Crystal; Symmetry; Case; Functional; Remark; Result; experiment
C1 Ga2 O1; #187; at the lattice parameters of Al2CO; DFT-PBEsol; -; theoretical bandgap 0.00 eV; -
Al2 In1 O6 Y1; #155; -; DFT-PBEsol; -; "lattice parameter a 5.222 Å; unit-cell parameter c 12.72 Å; crystal density 5.864 g cm⁻³; average distance from each atom to its closest neighbor 1.945 Å"; -
2H-SiC; #186; wurtzite-type initial configuration; DFT-PBE; -; "C33 531.9 GPa; C44 149.9 GPa; energy relative to the P63mc phase 3.79 meV per atom"; -
Cd1 Hg1 S1 Se1; #156; (0001) in-plane biaxial strain of -3%, no out-of-plane cell relaxation; DFT-PBEsol; -; "average distance from each atom to its closest neighbor 2.513 Å; smallest first-neighbour distance of cadmium 2.482 Å; longest Cd–neighbour distance in the first coordination sphere 2.571 Å"; -
O9 Pb3 Ti2 Zr1; #25; (010) plane strained biaxially by +3%; DFT (LDA); doubtful; average electron effective mass 1.06 m0; -
Pd3PtGe2V2; Pm; -; DFT-PBEsol; -; "DOS(EF) 0.751 states/eV per atom; spin polarization near EF 52.74 %; largest single-site spin moment (m_max) 1.184 μ_B"; -
Mn1 Nb1 S4; #38; (100) in-plane biaxial strain of +2.4%, no out-of-plane cell relaxation; rev-vdW-DF2; -; magnetic moment per atom 0.00 μB/atom; -
FeCo2NiB2; Cm; +2% biaxial strain in the (010) plane; DFT-PBEsol; -; volume per atom 8.6 Å^3/atom; -
Na1 Nb1 Se2; #194; (0001) plane strained biaxially by +1.2%; DFT-PBEsol; -; "hole conductivity effective mass (directional harmonic mean) 0.744 m0; strain-induced change in total energy 2.449 meV per atom; average in-plane stress (tensile positive) 1.818 GPa"; -
C1 Cr6 Cu2 N1; #225; (111) plane strained biaxially by +2.4%; DFT (r2SCAN); -; volume per atom 11.0 Å^3/atom; -
tetragonal SiS2; #122; -; PBE+D3(BJ); -; theoretical bandgap 2.84 eV; -
Cd1 Hg1 Te5 Zn3; #8; Cm chemical order, 33% hetero-pairs; DFT-PBEsol; -; "lattice parameter a 22.85 Å; b 4.393 Å; unit-cell parameter c 6.248 Å; crystal density 6.316 g cm⁻³; average distance from each atom to its closest neighbor 2.660 Å"; -
Ga2 In3 P5; #160; -; DFT-PBEsol; -; enthalpy of formation -0.25 eV atom⁻¹; -
Hf3 O8 Zr1; #71; -; PBE+U; -; average electron effective mass 0.86 m0; -
rock-salt InP; #225; -; PBE+rVV10L; -; volume per atom 20.9 Å^3/atom; InP (F-43m): volume 25.03 Å³/atom (diffraction)
Ba1 Ca1 Mg1 O8 Si2 Sr1; #156; -; PBE0@PBE; -; theoretical minimum direct band gap 7.231 eV; -
Al2 Lu1 O6 Y1; #121; -; SevenNet-l3i5 (machine-learned potential); -; volume per atom 10.1 Å^3/atom; -
Ge1 Mg1 N2; #160; -; PBE+D3(BJ); doubtful: it includes the strain energy of another functional's geometry; enthalpy of formation -0.44 eV atom⁻¹; -
Ti2Si3C5; P3m1; -; MACE-MPA-0 (machine-learned potential); -; "C44 65.50 GPa; Poisson's ratio from the Hill-averaged bulk and shear moduli 0.300; speed of sound (longitudinal, polycrystalline) 8.886 km s⁻¹; polycrystalline shear wave velocity 4.750 km s⁻¹; θD from elastic constants 697.8 K"; -
Cr4 O9 Sb2; #55; -; PBE+U; -; magnetic moment per atom 0.80 μB/atom; -
S10 Ta3 V1; #25; 4 GPa; optB88-vdW; -; volume per atom 21.1 Å^3/atom; -
C2 Si1 Ti1; #186; (0001) plane strained biaxially by -1%; DFT-PBEsol; -; "hole conductivity effective mass (directional harmonic mean) 0.492 m0; strain-induced change in total energy 2.491 meV per atom; average in-plane stress (tensile positive) -3.455 GPa"; -
Al7 As4 Ga1 P4; #25; -; PET-OMAD-S (machine-learned potential); without LO-TO splitting; ω_max(Γ) 411 cm^-1; -
Se4 Sn1 Ta1; #10; under uniaxial strain of +3% in the [001] direction; DFT (LDA); doubtful: it includes the strain energy of another functional's geometry; strain-induced change in total energy 7.849 meV per atom; -
Al1 Ga2 Sb3; #6; -; MS2; -; theoretical bandgap 0.63 eV; -
Mo1 N2 Ti1; #187; -; DFT-PBE; -; "crystal density 7.263 g cm⁻³; average distance from each atom to its closest neighbor 2.147 Å; lattice parameter a 2.895 Å; unit-cell parameter c 5.411 Å; avg. NN distance at the Ti site (6 neighbors) 2.157 Å"; -
F3 In1; #221; (001) plane strained biaxially by -1.2%; DFT (r2SCAN); -; average electron effective mass 0.44 m0; -
Lu1 O4 Ta1; #115; 3 GPa; DFT-PBEsol; doubtful; theoretical minimum direct band gap 2.848 eV; -
Mn2NAs; P-6m2; -; DFT-PBEsol; -; volume per atom 10.4 Å^3/atom; -
marcasite-type OsP2; #58; under uniaxial strain of +0.8% in the [010] direction; DFT (r2SCAN); -; theoretical bandgap 0.91 eV; unstrained OsP2 (Pnnm): band gap 1.13 eV (powder, 298 K, diffuse reflectance)
CuPt-ordered GaAlAs2; R3m; -4.5% uniaxial strain along [0001], other dimensions held; DFT-PBEsol; -; minimum optical phonon frequency ω_min at the Γ point (imaginary modes negative) 53.72 cm^-1; -
Ga1 La3 N4; #221; -; DFT (r2SCAN); -; electronic DOS in a window of about ±0.2 eV centered on the Fermi energy 0.301 states/eV per atom; -